DFT results

When Ba$_{4}$Mg$_{2}$B$_{3}$C$_{9}$O$_{15}$N$_{9}$ in R3, #146 is calculated with DFT-HSE06, the clamped-ion dielectric permittivity ε(∞) is 3.05.
We ran DFT-r2SCAN on NiCuBe$_{6}$ in Fm$\bar{3}$m, #225 and found that its B$_{0}$ is 150 GPa.
We ran r2SCAN+rVV10 on the (001) surface of Cs2BeGeTe4 in Fddd and found that its ionisation energy is 4.3 eV.
We ran DFT-r2SCAN on the iron telluride(001) surface in Cmme, #67 and found that its surface energy per unit area is 0.0 J/m².
When hafnium disilicide in Fddd, #70 (spin-orbit: if heavy) is calculated with the bands' velocities (r2SCAN, with PBEsol's spin-orbit correction), the plasma frequency (r2SCAN, with any SOC correction) is 5.83 eV.
We ran DFT-r2SCAN on Ir2SnSb in Pmc21 and found that its shear modulus of elasticity is 63 GPa and its Young's modulus is 166 GPa.
We ran DFT-r2SCAN on the barium nickelate(10$\bar{1}$1) surface in R$\bar{3}$m, #166 (treated as non-magnetic) and found that its surface energy per unit area is 0.8 J/m².
We ran DFT-HSE06 on LiZn$_{2}$GeO$_{3}$N in Pmn2$_{1}$, #31 and found that its calculated band gap is 3.3 eV.
We ran DFT-r2SCAN on Chevrel-type NaMo$_{6}$S$_{8}$ and found that its magnetic moment is 0.0 μB/atom.
When ordered TaNb$_{2}$Ga$_{0.5}$Al$_{1.5}$ in Amm2, #38 is calculated with r2SCAN+rVV10, the magnetic moment is 0.0 μB/atom.
We ran PBEsol+DMFT at 600 K on LiMnScTi$_{3}$O$_{8}$ in R3m, #160 (double counting: following, bands: pbesol, kelvin: 600) and found that its relative change in resistivity for a tenfold reduction in the assumed scattering rate is 57 %.
We ran strained cells' stresses (r2SCAN+rVV10) on NaAlSn$_{5}$ in P1, #1 (temperature: 900, carriers: holes, doping: 19) and found that its longitudinal elastic constant supplied to AMSET is 72 GPa.
Experiment gives Ta (Im-3m) a density of 16600 kg/m³, or 16.6 g/cm³ (at STP) and a cohesive energy of 186.8 kcal/mol (298 K). When tantalum in P6/mmm, #191 is calculated with DFT-r2SCAN, the D$_{calc}$ is 16.11 g cm⁻³, the cohesive energy (E$_{coh}$) is 7.84 eV atom⁻¹ and the DOS at E$_{F}$ is 0.841 per eV per atom.
When WSiP$_{3}$ in P3m1, #156 is calculated with DFT-HSE06, the calculated lowest direct bandgap is 0.74 eV.
When the (100) surface of Cs2CdGeTe4 in C2 is calculated with r2SCAN+rVV10 (remark: perhaps lowered by a distortion), the surface energy per unit area is 0.2 J/m².
When P2S3 (phase not stated) is measured, the formation enthalpy is -19.2 kcal/mol (relative to white phosphorus). We ran r2SCAN+rVV10 on diphosphorus trisulfide in C2, #5 and found that its E$_{form}$ is -0.2 eV atom⁻¹.
We ran DFT-r2SCAN on Cu$_{8}$Al in I4/mmm, #139 and found that its D$_{calc}$ is 8.43 g cm⁻³, its E$_{compound}$ − E$_{competing}$ phases is 6 meV/atom, its cohesive energy (E$_{coh}$) is 3.95 eV atom⁻¹ and its DOS at E$_{F}$ is 0.30 per eV per atom.
We ran Boltzmann equation in the hybrid HSE06, with Mo's mass set to 200 on Be3MoN4 in P-43m (temperature: 300, mass of: Mo, mass: 200.0) and found that its coherence fraction κ$_{C}$/κ$_{L}$ at room temperature (HSE06 phonon BTE, one element's mass changed) is 0.61 %, its 4ph share of the total scattering rate of heat-carrying phonons at room temperature (HSE06 phonon BTE, mass substitution on one element) is 3.4 %, its MFP above which phonons carry half of the heat at room temperature (HSE06 Boltzmann transport, mass of one element altered) is 166.4 nm, its κ$_{L}$ along a at room temperature (HSE06 BTE, one element's mass changed) is 54.51 W/mK, its κ$_{ph}$,b (300 K, HSE06 BTE, modified mass for one atomic species) is 54.51 W/mK and its HSE06 phonon thermal conductivity in the c direction at room temperature from the Boltzmann transport equation with the mass of one atomic species changed is 54.51 W/mK.
When MgNi$_{3}$O$_{4}$ in Pm$\bar{3}$m, #221 is calculated with r2SCAN+U, the largest local moment is 1.65 μB, the μ$_{0M}$ is 0.00 T and the energy by which FM order is favored over the best competing order is -119 meV per magnetic atom.
When In2Se3 (R3m) is measured, the volume is 27.25 Å³/atom (diffraction). We ran DFT-r2SCAN on indium(III) selenide in R3m, #160 and found that its volume is 28 A^3/atom.
We ran r2SCAN+U on ordered CaLaTa$_{0.5}$Nb$_{0.5}$VO$_{6}$ in Pc, #7 and found that its calculated E$_{g}$ (with SOC) is 1.13 eV.
We ran phonons alone in r2SCAN, at 300 K on Rh3ZnGa2 in P4/mmm (spin-orbit: if heavy) and found that its phonon-limited electrical resistivity at room temperature (r2SCAN, including any spin-orbit correction) is 4.10 μΩ·cm and its electron mean free path λ at room temperature (r2SCAN, with any SOC correction) is 46.7 nm.
When Cs$_{2}$KSb in F$\bar{4}$3m, #216 is calculated with r2SCAN+rVV10, the E$_{form}$ is -0.6 eV atom⁻¹.
We ran DFT-r2SCAN on the (01-15) surface of Ti3B4C in R-3m and found that its work function Φ is 4.0 eV.
When the MnCu$_{3}$(114) surface in I4/mmm, #139 is calculated with DFT-r2SCAN, the work function Φ is 4.6 eV.
We ran DFT-r2SCAN on ScBeB in P6$_{3}$/mmc, #194 and found that its E$_{form}$ is -0.4 eV atom⁻¹.
We ran DFT-r2SCAN on the YRe$_{2}$SiC(001) surface in Cmcm, #63 and found that its surface energy per unit area is 2.2 J/m².
We ran DFT-r2SCAN on AlF3 in P6322 and found that its clamped-ion dielectric permittivity ε(∞) is 2.04, its frequency of the lowest Γ-point optical mode is 210 1/cm and its wavenumber of the highest vibrational mode at the Brillouin zone center with TO–LO splitting is 786 1/cm.
We ran DFT-PBEsol on Ta$_{4}$NbRe$_{3}$ in P4/mmm, #123 and found that its D$_{calc}$ is 17.47 g cm⁻³, its E$_{compound}$ − E$_{competing}$ phases is 17 meV/atom and its DOS at E$_{F}$ is 0.33 per eV per atom.
When rhombohedral calcium cobalt aluminum arsenide (CaCoAl4As2) in No. 166 is calculated with DFT-r2SCAN, the B$_{0}$ is 83 GPa.
We ran DFT-HSE06 on Al3AsP2 in I-4m2 and found that its calculated lowest direct bandgap is 2.56 eV, its calculated E$_{g}$ (with SOC) is 2.10 eV, its D$_{calc}$ is 2.83 g cm⁻³ and its E$_{compound}$ − E$_{competing}$ phases is 7 meV/atom.
We ran r2SCAN+rVV10 on Y$_{15}$Bi$_{4}$Mg$_{5}$AsSe$_{15}$ in P4/mmm, #123 and found that its E$_{p}$,mid/E$_{p}$,max of the three principal plasma energies is 1, its flat-surface solar absorptance is 57 %, its T$_{vis}$ (daylight, 200 nm thick film) is 9 %, its plasmonic figure of merit −ε′/ε″ at 555 nm is 0.00, its R at 555 nm is 10 % and its polarised reflectance contrast ΔR at 555 nm is 0 points.